Simulation summary

When undoped Ga2Se3 (phase not stated) is measured, the band gap is 1.98 eV. Within DD-r2SCANH, the neutral Se vacancy (site 3 of 3) in gallium(III) selenide (C2/m) (calculated in a cell of 30 atoms) is found to have a computed widest gap near the Fermi level of 2.486 eV and a computed gap between filled and empty levels of 2.486 eV.

Within B3LYP, ordered Cd0.6Zn0.4S0.4Se0.6 (Cm) is found to have a computed widest gap near the Fermi level of 1.929 eV and a computed gap between filled and empty levels of 1.929 eV.

Substitutional S on the O site in antiperovskite K3OBr (doped with 12.5% sulfur) was studied in LDA, where its computed widest gap near the Fermi level equals 0.750 eV and its computed gap between filled and empty levels equals 0.750 eV.

Within HSE06, substitutional Se on the P site in ordered Ga0.75Al0.25P (I-42m) (1 in every 16 substituted) is found to have a computed widest gap near the Fermi level of 1.929 eV and a computed gap between filled and empty levels of 0.000 eV.

Within DD-r2SCANH, AgInSnTe4 (I-4) is found to have a computed widest gap near the Fermi level of 1.430 eV and a computed gap between filled and empty levels of 1.430 eV.

In the lab, MgCu2SiS4 (Pmn21) shows a band gap of 3.2 eV (orthorhombic). Within OFR2, MgCu2SiS4 (Pmn21) is found to have a computed widest gap near the Fermi level of 1.835 eV and a computed gap between filled and empty levels of 1.835 eV.

Substitutional S on the Se site (site 2 of 5) in HfSn4Se10 (P-3m1) (doped with 2.5% sulfur) was studied in HSE06+D3, where its computed widest gap near the Fermi level equals 1.326 eV and its computed gap between filled and empty levels equals 1.326 eV.

Measurements on undoped HgTe (F-43m) find a band gap of 0 eV (a semimetal, at an unstated temperature). Substitutional Mg on the Hg site in cinnabar mercury telluride (doped with 8.33% magnesium) was studied in HSEsol, where its computed widest gap near the Fermi level equals 0.838 eV and its computed gap between filled and empty levels equals 0.838 eV.

Ga6AlP3As4 (Cm) was studied in AM05, where its computed widest gap near the Fermi level equals 1.065 eV and its computed gap between filled and empty levels equals 1.065 eV.

In the lab, Pb0.5Sr0.5TiO3 (alloy) shows an optical gap of 3.55 eV (film). A neutral Li interstitial in SrPbTi2O6 (P-1) (40-atom cell) was studied in HSE06, where its computed widest gap near the Fermi level equals 3.451 eV and its computed gap between filled and empty levels equals 0.000 eV.

Within GW (G0W0 from r2SCAN), Ga2SSe2 (Cm) is found to have a computed widest gap near the Fermi level of 1.925 eV and a computed gap between filled and empty levels of 1.925 eV.

Within HISS, substitutional Pt on the Zn site in zinc metagermanate (Pnma) (1 in every 8 substituted) is found to have a computed widest gap near the Fermi level of 2.896 eV and a computed gap between filled and empty levels of 2.896 eV.